crystal & symmetry & system & theory & remark & result & measured \\
\hline
Li3Ga & Fm-3m, no. 225 & - & DFT-HSE06 & - & ΔH_f -0.20 eV atom⁻¹ & - \\
Rb2Cu2HfS4 & C222, no. 21 & - & PET-OMat-S (machine-learned potential) & - & G_VRH 16.99 GPa; modulus of elasticity (Hill average) 42.53 GPa; ν_VRH 0.252; aggregate compressional wave velocity V_P 3.374 km/s; transverse elastic wave velocity in the polycrystal 1.944 km/s; θ_D^el 220.3 K & - \\
RhRuAl2 & Fm-3m, no. 225 & - & DFT-HSE06 & - & computed band gap E_g 0.00 eV & - \\
SrSiF6 & R-3, no. 148 & cell parameters taken from CaSiF6 & DFT-HSE06 & - & computed band gap E_g 9.95 eV & - \\
Fe2Co3Pd & P4mm, no. 99 & - & DFT-PBEsol & - & ΔH_f 0.06 eV atom⁻¹ & - \\
RbAlSi & P-6m2, no. 187 & - & GAM & - & lowest q = 0 optical phonon frequency ν_opt (minus sign if imaginary) 80.84 cm⁻¹ & - \\
SiS2 & Pna21, no. 33 & +1.5% (001) biaxial strain, out-of-plane dimension fixed & PET-OMAD-S (machine-learned potential) & without LO-TO splitting & highest Γ-point phonon frequency 557 cm⁻¹ & unstrained SiS2 (bulk chain structure of edge-sharing tetrahedra, Ibam): highest zone-centre phonon = 630 cm⁻¹ (Raman) \\
AlSbO4 & P2/c, no. 13 & cell parameters taken from AlVO4 & r2SCAN+D3(BJ)-ATM & - & mean clamped-ion dielectric constant 3.583; direction-averaged n(0) 1.893 & - \\
SrAlInSnO6 & R3, no. 146 & -1% equibiaxial strain in (11-20) & DFT-r2SCAN & - & lowest q = 0 optical phonon frequency ν_opt (minus sign if imaginary) 107.5 cm⁻¹; mean clamped-ion dielectric constant 3.214; direction-averaged n(0) 1.793 & - \\
CuAl2-type Ta2Ni & - & +2% equibiaxial strain in (100) & mBEEF & - & density of states within about 0.2 eV of the Fermi energy 0.936 states/eV per atom; strain energy E_s 11.47 meV per atom; half-trace of the in-plane stress tensor (compression negative) 6.279 GPa & - \\
FePt2In & P4/mmm & - & SOGGA & not the ground state & mean atomic volume 15.1 A^3/atom & - \\
Sn3Ge8C & P3m1 & - & HISS & - & density of states within about 0.4 eV of the Fermi energy 0.101 states/eV per atom & - \\
La2AgCu & Fm-3m, no. 225 & - & DFT-HSE06 & without LO-TO splitting & highest Γ-point phonon frequency 103 cm⁻¹ & - \\
Co5NiPt3 & P31m, no. 157 & - & DFT-PBEsol & - & excess enthalpy over a mechanical mixture of P-3m1 Ni2Pt and P-3m1 Co2Pt -3.030 meV per atom; ν_VRH 0.297; aggregate compressional wave velocity V_P 5.377 km/s; transverse elastic wave velocity in the polycrystal 2.891 km/s; θ_D^el 416.1 K & - \\
KLuSe2 & P-3m1 & +2% biaxial strain in the (10-10) plane, other dimensions held & PET-MAD-S 1.6 (machine-learned potential) & - & strain energy E_s 6.577 meV per atom; half-trace of the in-plane stress tensor (compression negative) 1.804 GPa & - \\
Ca3As2 & P-3m1, no. 164 & - & DFT-r2SCAN & doubtful: it relaxed to a cell whose proportions differ from the given one's by over 8% & ΔH_f -1.35 eV atom⁻¹ & - \\
Zr2CS & R3m, no. 160 & - & DFT (LDA) & - & mean atomic volume 14.8 A^3/atom & Zr2CS (P63/mmc): volume = 15.12 Å³/atom (diffraction) \\
Al5P3Sb2 & R3m & on the lattice of Ga5P3Sb2 & DFT-r2SCAN & - & lowest q = 0 optical phonon frequency ν_opt (minus sign if imaginary) 43.69 cm⁻¹ & - \\
MgZrTeO6 & P312, no. 149 & +1% equibiaxial strain in (11-20) & TM & - & strain energy E_s 1.138 meV per atom; half-trace of the in-plane stress tensor (compression negative) 1.777 GPa & - \\
Bi2Te3-type In2Te3 & R-3m, no. 166 & uniaxial strain ∥ [11-20]: +4.5%, transverse dimensions constant & HSE06+D3(BJ) & - & density of states within about 0.2 eV of the Fermi energy 0.170 states/eV per atom; strain energy E_s 15.45 meV per atom; uniaxial normal stress (compression negative) 3.534 GPa & - \\
Bi4Se4IBr2Cl & Cm, no. 8 & - & HSE06+D3(BJ) & - & harmonic average of the effective mass of holes over crystal directions 1.691 mₑ; G_VRH 12.12 GPa; modulus of elasticity (Hill average) 31.12 GPa; largest normal-mode wavenumber at the simulation cell's Brillouin-zone center 189.9 cm⁻¹; excess enthalpy over a mechanical mixture of Pm Bi2Se2IBr and Pm Bi2Se2BrCl 4.449 meV per atom; ν_VRH 0.284 & - \\
CsC2O2 & C2/m, no. 12 & -1.2% axial strain in the [010] direction & MACE-MPA-0 (machine-learned potential) & doubtful: it relaxed to a cell whose proportions differ from the given one's by over 8% & mean atomic volume 20.1 A^3/atom & - \\
IrIn6 & P4/mmm, no. 123 & -3% equibiaxial strain in (110) & DFT-r2SCAN & doubtful & strain energy E_s 5.924 meV per atom & - \\
TiPtSi & P63mc, no. 186 & - & HISS & doubtful: it includes the strain energy of another functional's geometry & energy difference ΔE with respect to the F-43m phase 69.34 meV per atom & - \\